Computed values

| Formula | Space group | Case | Functional | Remark | Result | experiment |
|---|---|---|---|---|---|---|
| SrCaIr2Si2 | No. 99 | Co at the Ir position, substituted fraction x = 1/8 | hybrid DFT (HSE06) | - | substitutional energy 1.5 eV | - |
| Mn3Pd7(100) | No. 12 | 13.6 Å slab | PBEsol+DMFT | not the ground state | largest long-lived d-shell local moment in the paramagnetic state 4.269 Bohr magnetons; max. d-shell μ_inst 4.328 Bohr magnetons | - |
| HfSn4SSe9 | - | Al at the Sn position (site 2 of 4) in a sheet, dopant: Al, 12.5% | DFT-PBEsol | doubtful | cell spin magnetic moment 0.331 Bohr magnetons; largest on-site spin moment 0.058 Bohr magnetons | - |
| hafnium(IV) nitride (Hf3N4) | No. 12 | - | hybrid DFT (HSE06) | - | computed bandgap 1.9 eV | Hf3N4 (I-43d): band gap 2.05 eV (soft X-ray absorption and emission spectroscopy) |
| RhCo3PtAg | No. 8 | In at the Ag position, substituted fraction x = 1/6 | DFT (r2SCAN) | - | substitutional energy -0.8 eV | - |
| Ta2CrMn8Al | No. 156 | neutral Ta monovacancy (next to 3 Al, 12 Mn and 1 Ta), 36-atom simulation cell, with respect to the elemental phases | r2SCAN+rVV10 | doubtful | formation enthalpy 3.2 eV | - |
| MnCu3Te4 | No. 215 | - | WC | - | heat of formation 0.0 eV/atom | - |
| Sr2Au2Bi | No. 65 | - | DFT-PBEsol | - | density of states within about 0.2 eV of the Fermi energy 0.272 states/eV per atom | - |
| Sc4GaGeC2(11-20) | No. 187 | 6.5 Å slab | DFT (r2SCAN) | - | ⟨dNN⟩ 2.254 Å; distance between the top and bottom atomic planes of the slab 4.809 Å; minimum nearest-neighbour distance 2.118 Å | - |
| Ba2AuCu | R3m | (11-20) surface, 4.5 Å film | r2SCAN+D4 | - | γ_surf 0.6 J/m^2 | - |
| Re3Ru(100) | No. 44 | 4.1 Å slab | SevenNet-0 (machine-learned potential) | - | γ_surf 3.0 J/m^2 | - |
| Fe7Al2 | No. 164 | neutral Fe monovacancy (next to 8 Fe), cell size N_atoms = 36 | DFT-PBEsol | - | density of states within about 0.4 eV of the Fermi energy 0.833 states/eV per atom; spin polarisation of the electronic states near the Fermi level -13.97 %; cell spin magnetic moment 56.06 Bohr magnetons; largest on-site spin moment 2.409 Bohr magnetons | - |
| Zr5Ge3 | No. 193 | Sb at the Ge position, substituted fraction x = 1/12 | DFT (r2SCAN) | - | lattice parameter a 8.113 Å; lattice parameter c 5.632 Å; ⟨d⟩ from the doped site to its 11 NNs 3.022 Å; volume change per atom 1.183 % | - |
| Li14MnCuO9 | No. 143 | - | N12 | - | net magnetization 0.2 μ_B/atom | - |
| SbNbSe4 | C2/m | - | r2SCAN+D3(BJ) | - | heat of formation -0.6 eV/atom | - |
| Cu4AlGa3Se2Te6 | No. 1 | - | hybrid DFT (HSE06) | doubtful: it includes the strain energy of another functional's geometry | mixing energy relative to Cu2Ga2SeTe3 and Cu2Al2SeTe3 in the Cm structure 0.643 meV atom⁻¹ | - |
| Pt2PdTeSe5 | No. 8 | - | HSE06+D3(BJ) | - | heat of formation -0.4 eV/atom | - |
| MgCuAs | - | (11-20) film, about 8 Å thick (on the ordered crystal's own axes) | DFT (r2SCAN) | - | valence band maximum below the vacuum level 4.5 eV | - |
| LaPd2Al4Si | No. 129 | Sn at the Si position, substituted fraction x = 1/4 | r2SCAN+D3(BJ)-ATM | - | substitutional energy 0.5 eV | - |
| TaSe2 | R-3m | sheet, 1 layer | HSEsol | - | E_vac − EF 4.8 eV | TaSe2 (P63/mmc): work function 5.5 eV (film, 4 layers, in-situ ultraviolet photoemission) |
| HfNiSi3(100) | No. 65 | 7.7 Å slab | vdW-DF2 | - | E_vac − EF 4.8 eV | - |
| Pd3NiSi4 | Pm | neutral Si vacancy (site 3 of 4), 32-atom cell | DFT-PBEsol | - | density of states within about 0.4 eV of the Fermi energy 0.256 states/eV per atom | - |
| Hf2SSe3 | No. 31 | - | PET-OMAD-S+D3(BJ) (machine-learned potential) | - | arithmetic mean of the Voigt and Reuss shear moduli 27.48 GPa; Hill Young's modulus EH 68.29 GPa; νH 0.242 | - |
| SrPdP | Amm2 | - | r2SCAN+SOC | - | mean atomic volume 22 Å3/atom | - |
| Ba2Cu3O5(010) | No. 71 | 7.9 Å slab | DFT (r2SCAN) | - | E_vac − EF 3.8 eV | - |
| cubic indium nitride | - | Ni at the In position, dopant: Ni, 12.5% | DFT (LDA) | doubtful: the moment doesn't fit the electron count, so bands are partly filled on this k-mesh | cell spin magnetic moment 0.811 Bohr magnetons; largest on-site spin moment 0.510 Bohr magnetons | - |
| RbNaO(100) | No. 129 | 6.1 Å slab | SCAN | - | valence band maximum below the vacuum level 2.5 eV | - |
| Hf2ZrIrAu2Al3 | No. 38 | Na at the Zr position, substituted fraction x = 1/4 | optB86b-vdW | doubtful: it includes the strain energy of another functional's geometry | substitutional energy 2.1 eV | - |
| MgPb4Se5(110) | No. 12 | 12.0 Å slab | HSEsol | doubtful: it includes the strain energy of another functional's geometry | γ_surf 0.4 J/m^2 | - |
| NbAuAl(11-20) | No. 194 | 6.6 Å slab | MACE-MPA-0 (machine-learned potential) | - | γ_surf 1.4 J/m^2 | - |
| WSSe | No. 62 | - | r2SCAN+D3(BJ) | - | heat of formation -0.8 eV/atom | - |
| TiTaCu(100) | No. 129 | 6.4 Å slab | DFT (r2SCAN) | - | density of states within about 0.2 eV of the Fermi energy 0.935 states/eV per atom | - |